Simulation summary

CsCl-type CsBr (after r2SCAN+rVV10 structural relaxation) was studied in HSE06 with spin-orbit coupling, where its computed energy band gap equals 5.58 eV. Experiment gives it a band gap of 7.3 eV.
Within r2SCANh, Cd4As2I3 [Pa-3] is found to have a computed energy band gap of 2.29 eV.
Within PBE+U, clinopyroxene LiCrGe2O6 [No. 14] is found to have a computed energy band gap of 2.56 eV.
EuZnGeS4 [No. 70] was studied in HSE06+D3, where its computed energy band gap equals 0.89 eV. Measurements on EuZnGeS4 (orthorhombic, Fdd2) find a band gap of 2.26 eV (single crystal).
rock-salt LiCl [No. 225] was studied in LAK, where its computed energy band gap equals 7.59 eV. Experiment gives it a band gap of 9.4 eV (NaCl structure).
Within G0W0@r2SCAN, Bi2WO6 [No. 29] (r2SCAN-optimized structure) is found to have a computed energy band gap of 3.79 eV.
Within DD-RSH-CAM, CsTbCdSe3 [No. 63] (after r2SCAN+rVV10 structural relaxation) (remark: 4f levels left out) is found to have a computed energy band gap of 3.68 eV. Experiment gives CsTbCdSe3 (Cmcm) a band gap of 2.6 eV (single crystal, (001) face).
Within LAK, zinc-blende AlAs [F-43m] is found to have a computed energy band gap of 2.19 eV. Measurements on it find a band gap of 2.15 eV (zincblende, 300 K, indirect).
zinc-blende AgI was studied in r2SCAN+rVV10, where its computed energy band gap equals 1.74 eV. In experiments on AgI (F-43m), the band gap is 2.8 eV (zincblende).
olivine-type Cd2GeO4 [No. 62] (r2SCAN-optimized structure) was studied in G0W0@PBE, where its computed energy band gap equals 2.92 eV. Experimentally, Cd2GeO4 (Pnma) has a band gap of 3.15 eV (indirect).
ZrGeTe4 [No. 36] (after r2SCAN+rVV10 structural relaxation) was studied in LC-ωPBE, where its computed energy band gap equals 4.69 eV. Experimentally, ZrGeTe4 (Cmc21) has a band gap of 0.5 eV (photoresponse onset).
Within r2SCAN0, Ag2WO4 [No. 34] (r2SCAN-optimized structure) is found to have a computed energy band gap of 3.93 eV. In experiments on it, the optical gap is 3.22 eV (at an unstated temperature, on a commercial sample).
Within HSE06+D3, hexagonal ZnS is found to have a computed energy band gap of 3.53 eV. Experiment gives it a band gap of 3.91 eV (2H, 2 K, gap at Gamma).
cubic Hf3N4 was studied in LAK, where its computed energy band gap equals 1.58 eV. As measured, it has a band gap of 2.05 eV (soft X-ray absorption and emission spectroscopy).
Within r2SCAN0, dolomite CaMg(CO3)2 is found to have a computed energy band gap of 8.54 eV.
Within PBE0, trigonal Li2ZrF6 is found to have a computed energy band gap of 9.94 eV.
Within r2SCAN+D3, cubic CeO2 is found to have a computed energy band gap of 2.22 eV. As measured, it has a band gap of 3.19 eV.
Ba3Tb2P4S16 [Pbcn] was studied in B3LYP (remark: 4f levels left out), where its computed energy band gap equals 3.83 eV.
BaAg2SnS4 [No. 23] (r2SCAN-optimized structure) was studied in DD-r2SCANH with spin-orbit coupling, where its computed energy band gap equals 1.80 eV. Experiment gives it a band gap of 1.77 eV (powder, UV-Vis-NIR diffuse reflectance).
Within HSE06, corrected for spin-orbit coupling, CaMg2Bi2 [No. 164] is found to have a computed energy band gap of 0.45 eV.
BiVO2(SeO3)2 [P21/c] was studied in DFT-PBEsol, where its computed energy band gap equals 2.20 eV.
Cs2CdGe3S8 [No. 19] (after r2SCAN+rVV10 structural relaxation) was studied in DFT-HSE06, where its computed energy band gap equals 3.42 eV. Experiment gives it a band gap of 3.38 eV (orthorhombic).
Within BEEF-vdW, antifluorite Na2S [No. 225] is found to have a computed energy band gap of 2.55 eV.
wulfenite (PbMoO4) [No. 88] was studied in rev-vdW-DF2, where its computed energy band gap equals 2.66 eV.